Simulation summary

Zr5VC6 (space group C2/m), -0.75% biaxial strain in the (001) plane / DFT (PBEsol) / cell volume per atom 12 Å³ per atom
HfKS$_{2}$ (space group #166) / DFT-LDA / cell volume per atom 21 Å³ per atom
epsilon-niobium nitride (space group #194) / DFT (PBEsol) / cell volume per atom 11 Å³ per atom; vs experiment: NbN (Fm-3m): volume 10.50 Å³/atom (diffraction)
SbNiF$_{6}$ (space group #148), external pressure of 4.5 GPa / SevenNet-l3i5 (machine-learned potential) / cell volume per atom 13 Å³ per atom
Mg2PbZnTe4 (space group Pm) / HSE06 hybrid DFT / cell volume per atom 34 Å³ per atom
ZnLaGe$_{2}$ (space group #11) / DFT (PBEsol) / cell volume per atom 21 Å³ per atom
Ba$_{6}$Se$_{4}$S (space group #12), ε$_{biax}$ = -2% in the (100) plane / r2SCAN meta-GGA / cell volume per atom 38 Å³ per atom
Pt$_{2}$La$_{8}$Se$_{2}$TeS$_{3}$ (space group #12), ε$_{biax}$ = -0.75% in the (100) plane / r2SCAN meta-GGA / cell volume per atom 28 Å³ per atom
Zr4N3 (space group Cmmm), -2.4% biaxial strain in the (001) plane / DFT (PBEsol) / cell volume per atom 13 Å³ per atom
Pt$_{3}$V$_{2}$ (space group #71), ε$_{biax}$ = -1.5% in the (100) plane / MACE-MPA-0 (machine-learned potential) / cell volume per atom 14 Å³ per atom
Ni$_{6}$CrSb (space group #123) / r2SCAN meta-GGA / cell volume per atom 12 Å³ per atom
Ga$_{5}$InP$_{2}$Sb$_{4}$ (space group #156) / DFT (PBEsol) / cell volume per atom 27 Å³ per atom
Pt$_{3}$Pd$_{3}$V$_{2}$ (space group #69) / OFR2 / cell volume per atom 14 Å³ per atom
C$_{4}$H$_{12}$Si (space group #62), external pressure of 6 GPa / r2SCAN+D3(BJ) / cell volume per atom 7 Å³ per atom
Pb$_{5}$Ba$_{3}$O$_{8}$ (space group #107) / r2SCAN meta-GGA / cell volume per atom 20 Å³ per atom
CrMnF$_{5}$ (space group #15) / MACE-MPA-0 (machine-learned potential) / cell volume per atom 14 Å³ per atom; vs experiment: volume 12.86 Å³/atom (diffraction)